zinc-blende GaP (F-43m) by PBE (remark: without LO-TO splitting) → maximum zone-center phonon frequency (no LO-TO splitting) 343 cm^-1; vs measured: highest zone-centre phonon 365 cm⁻¹ (zincblende, quoted experimental phonon frequency)
Si2TeS3 (C2) by PBE → cell length a 10.45 Å, b 5.749 Å, cell parameter along the c axis 6.148 Å, ρ$_{calc}$ 2.922 g cm⁻³, mean nearest-neighbour (NN) spacing 2.221 Å, β angle of the conventional unit cell 120.5 deg
Fe2 Si1 (P6$_{3}$/mmc), at p = 3 GPa by optB88-vdW → average DOS within approximately ±0.2 eV of the Fermi level 1.053 states/eV per atom, spin polarisation near the Fermi level -37.18 %, largest atomic spin magnetic moment 1.997 Bohr magnetons
ordered In$_{0.5}$Ga$_{0.5}$As (R3m), (0001)-plane biaxial strain: -4.5%, cell clamped out of plane by PET-OMAD-S+D3(BJ) (machine-learned potential) → strain energy per atom 51.21 meV per atom, average of the two in-plane principal stresses (tension taken as positive) -8.162 GPa